the lead zirconium oxide PbZrO3 in P4mm, #99 was studied in rev-vdW-DF2, where its mean electron mass equals 0.33 m_e. Pb3GeO4 in Cm, #8 (at 3 GPa) was studied in LDA, where its mean electron mass equals 0.28 m_e. Within PET-MAD-S 1.6 (machine-learned potential), Ta2WCN2 in Pm, #6 (+2.4% biaxial strain in the (010) plane) is found to have a volume of 11.8 Å³/atom. Within GLLB-SC, GeSi2N4 in Cc, #9 (-3% uniaxial strain along [001], other dimensions held) is found to have a calculated band gap of 5.40 eV. Within r2SCAN, Hg5Zn3S4Se4 in Cm, #8 is found to have an energy of formation of -0.43 eV/atom. Within TPSS, the lithium yttrium oxide LiYO2 in I41/amd, #141 (on the lattice of LiInO2) is found to have a mean electron mass of 0.69 m_e. When SnO2 (P42/mnm) is measured, the optical gap is 3.63 eV (powder, diffuse reflectance). Within LDA+U, tetragonal rutile SnO2 is found to have a calculated band gap of 0.71 eV. Within PBE+U, TiSnSi2O8 in P-4m2, #115 is found to have a volume of 22.0 Å³/atom. Within PBEsol, the hafnium cobalt silicide HfCoSi4 in Amm2, #38 is found to have a volume of 13.7 Å³/atom. Ge2As2STe4 in Cm (on the lattice of Ge2In2STe4) was studied in r2SCAN, where its density of states within about 0.2 eV of the Fermi level equals 0.127 states/eV per atom. Within rSCAN, PtCd2 in Fm-3m is found to have a volume of 21.6 Å³/atom. HgZnSeTe in R3m, #160 was studied in LAK, where its calculated band gap equals 0.00 eV. Within SCAN, a two-dimensional (2D) nanosheet of ZrSSe is found to have an electron affinity of 5.67 eV. Within PBE, HfGeSi in Fdd2 (on the lattice of TiGeSi) is found to have a mean distance to the nearest neighbour of 2.580 Å and a mean distance from the Hf site to its 10 nearest neighbours of 2.748 Å. Within PBE, Ge5Si3 in P3m1, #156 is found to have a calculated band gap of 0.34 eV. the cobalt nickel silicide CoNiSi2 in P4/mmm, #123 (-1.2% biaxial strain in the (100) plane) was studied in PET-OMat-S (machine-learned potential), where its lowest optical phonon at the zone centre (negative if imaginary) equals 107.7 cm⁻¹.